Simulation summary

Task: estimate the mTASK result for InAl3P4 [R3m].
Answer: calculated maximum gap around the Fermi energy 2.275 eV and calculated occupied-unoccupied gap 2.275 eV

Q: What does PBEsol give for a neutral indium monovacancy (VIn) (site 2 of 4) in In₆P₅As [Pmm2] (24-site supercell)?
A: The calculated maximum gap around the Fermi energy is 0.343 eV and the calculated occupied-unoccupied gap is 0.000 eV.

Task: estimate the HSEsol result for substitutional aluminum on the gallium site (AlGa) (site 4 of 4) in Ga₆AsSb₅ [R3] (1 in every 12 substituted).
Answer: calculated maximum gap around the Fermi energy 0.445 eV and calculated occupied-unoccupied gap 0.445 eV

Task: estimate the HSEsol result for ZrPbK₂Se₄ [P2/m].
Answer: calculated maximum gap around the Fermi energy 0.954 eV and calculated occupied-unoccupied gap 0.954 eV

Q: What does AM05 give for substitutional tellurium on the chlorine site (TeCl) (6-fold site) in InCs₂Cl₅ [P4/mmm] (1 in every 20 substituted)?
A: The calculated maximum gap around the Fermi energy is 1.563 eV and the calculated occupied-unoccupied gap is 0.467 eV.

Q: What does vdW-DF-cx give for Hf2Zr3Se10 [P-1]?
A: The calculated maximum gap around the Fermi energy is 0.351 eV and the calculated occupied-unoccupied gap is 0.351 eV.

Task: estimate the vdW-DF-cx result for substitutional titanium on the silver site (TiAg) in AgBC₄N₄ [P4̄3m] (1 in every 4 substituted).
Answer: calculated maximum gap around the Fermi energy 2.564 eV and calculated occupied-unoccupied gap 0.000 eV

Task: estimate the HSE06 result for substitutional titanium on the bismuth site (TiBi) in BiCa₂AsO₆ [Cmc2₁] (1 in every 4 substituted).
Answer: calculated maximum gap around the Fermi energy 3.179 eV, calculated occupied-unoccupied gap 3.179 eV, total spin moment per cell 1 μ_B and largest on-site spin moment 0.623 μ_B

Task: estimate the HSE06 result for substitutional silver on the gold site (AgAu) in Au₃Rb₂CsAs₂ [R3̄m] (1 in every 12 substituted).
Answer: calculated maximum gap around the Fermi energy 1.749 eV and calculated occupied-unoccupied gap 1.749 eV

Task: estimate the BEEF-vdW result for substitutional germanium on the aluminum site (GeAl) in AlCuBr₄ [P4̄2c] (1 in every 4 substituted).
Answer: calculated maximum gap around the Fermi energy 2.169 eV and calculated occupied-unoccupied gap 0.000 eV
As measured, undoped AlCuBr4 (P-42c) has an optical gap of 4.39 eV (powder, diffuse reflectance onset).

Q: What does r2SCAN0 give for substitutional sulfur on the oxygen site (SO) (4-fold site) in ScLiSi₂O₆ [C2/c] (1 in every 24 substituted)?
A: The calculated maximum gap around the Fermi energy is 6.887 eV and the calculated occupied-unoccupied gap is 6.887 eV.

Q: What does HSE06 give for La2Zr2GeO9 [C2/m]?
A: The calculated maximum gap around the Fermi energy is 5.481 eV and the calculated occupied-unoccupied gap is 5.481 eV.

Task: estimate the r2SCAN result for substitutional iron on the gallium site (FeGa) (site 1 of 3) in ordered Ga₀.₈₇₅Al₀.₁₂₅As [Fmm2] (1 in every 21 substituted).
Answer: calculated maximum gap around the Fermi energy 0.562 eV and calculated occupied-unoccupied gap 0.562 eV

Task: estimate the r2SCAN+D3(BJ) result for substitutional vanadium on the gallium site in zinc-blende GaN (1 in every 16 substituted).
Answer: calculated maximum gap around the Fermi energy 1.809 eV and calculated occupied-unoccupied gap 0.589 eV
Experiment gives undoped GaN (zincblende, F-43m) a band gap of 3.3 eV (0 K).

Q: What does r2SCAN+D3(BJ)-ATM give for BaZnS2O8 [P-3]?
A: The calculated maximum gap around the Fermi energy is 6.158 eV and the calculated occupied-unoccupied gap is 6.158 eV.

Task: estimate the HSE06 result for a neutral zinc monovacancy (VZn) (site 1 of 2) in ordered Mg₀.₄Zn₀.₆Te [I4̄m2] (30-site supercell).
Answer: calculated maximum gap around the Fermi energy 2.276 eV and calculated occupied-unoccupied gap 0.000 eV

Q: What does HSE06 give for CuPt-ordered InP₀.₅As₀.₅ [R3m]?
A: The calculated maximum gap around the Fermi energy is 0.785 eV and the calculated occupied-unoccupied gap is 0.785 eV.

Q: What does r2SCAN give for substitutional lutetium on the yttrium site (Lu(Y)) in scheelite-type VYO₄ (1 in every 8 substituted)?
A: The calculated maximum gap around the Fermi energy is 3.108 eV and the calculated occupied-unoccupied gap is 3.108 eV.
Experiment gives undoped VYO4 (I41/amd) a band gap of 3.7 eV (phosphor host, Eu activated).

Task: estimate the DD-PBE0 result for SnHfS₄ [C2/m].
Answer: calculated maximum gap around the Fermi energy 1.024 eV and calculated occupied-unoccupied gap 1.024 eV

Q: What does B1WC give for a neutral F vacancy (site 2 of 3) in BaTiF5 [C2/c] (42-atom cell)?
A: The calculated maximum gap around the Fermi energy is 4.412 eV, the calculated occupied-unoccupied gap is 0.964 eV, the total spin moment per cell is 7 μ_B and the largest on-site spin moment is 1.539 μ_B.

Task: estimate the HSE06 result for substitutional tellurium on the sulfur site (TeS) in a sheet of HfS₂ (1 in every 24 substituted).
Answer: calculated maximum gap around the Fermi energy 1.906 eV and calculated occupied-unoccupied gap 1.906 eV

Q: What does HSE06 give for VSe [Cmcm]?
A: The calculated maximum gap around the Fermi energy is 2.466 eV, the calculated occupied-unoccupied gap is 2.466 eV and the largest on-site spin moment is 2.613 μ_B.

Task: estimate the HSE06 result for Sc substituting for Zr in Tl2PbZrSe4 [C2/c] (1 in 4).
Answer: calculated maximum gap around the Fermi energy 1.089 eV and calculated occupied-unoccupied gap 0.000 eV

Task: estimate the HSE06 result for substitutional bismuth on the tin site (BiSn) (5-fold site) in SnPbSSe [Cm] (1 in every 6 substituted).
Answer: calculated maximum gap around the Fermi energy 0.990 eV and calculated occupied-unoccupied gap 0.000 eV

Task: estimate the r2SCAN result for substitutional indium on the germanium site (InGe) in Cs₂GeSb₂ [C2/c] (1 in every 6 substituted).
Answer: calculated maximum gap around the Fermi energy 0.732 eV and calculated occupied-unoccupied gap 0.000 eV

Q: What does r2SCAN+D3(BJ) give for TiHf₂GeO₈ [Pmmm]?
A: The calculated maximum gap around the Fermi energy is 2.403 eV and the calculated occupied-unoccupied gap is 2.403 eV.

Task: estimate the DSH result for substitutional magnesium on the thallium site (MgTl) (site 1 of 2) in Tl₂ScRbI₆ [R3] (1 in every 6 substituted).
Answer: calculated maximum gap around the Fermi energy 1.920 eV, calculated occupied-unoccupied gap 1.692 eV, total spin moment per cell 1 μ_B and largest on-site spin moment 0.813 μ_B

Task: estimate the HISS result for a neutral tungsten interstitial (Wᵢ) in W₂BiAgO₈ [C2/m] (24-site supercell).
Answer: calculated maximum gap around the Fermi energy 1.056 eV and calculated occupied-unoccupied gap 0.140 eV

Task: estimate the HSE06 result for a neutral chlorine monovacancy (VCl) (site 1 of 2) in ordered MnClBr₀.₅I₀.₅ [Cm] (24-site supercell) (remark: doubtful: the cell, or its vacuum, may be too small for this result).
Answer: calculated maximum gap around the Fermi energy 1.769 eV and calculated occupied-unoccupied gap 1.390 eV

Task: estimate the DD-r2SCANH result for Au₃TlO₆ [C2/m].
Answer: calculated maximum gap around the Fermi energy 2.440 eV and calculated occupied-unoccupied gap 2.440 eV

Q: What does N12 give for ZnCd₅S₄Se₂ [P1]?
A: The calculated maximum gap around the Fermi energy is 1.122 eV and the calculated occupied-unoccupied gap is 1.122 eV.

Q: What does DD-r2SCANH give for Os substituting for Fe in TaRuFeAl [F-43m] (1 in 8)?
A: The calculated maximum gap around the Fermi energy is 0.639 eV and the calculated occupied-unoccupied gap is 0.639 eV.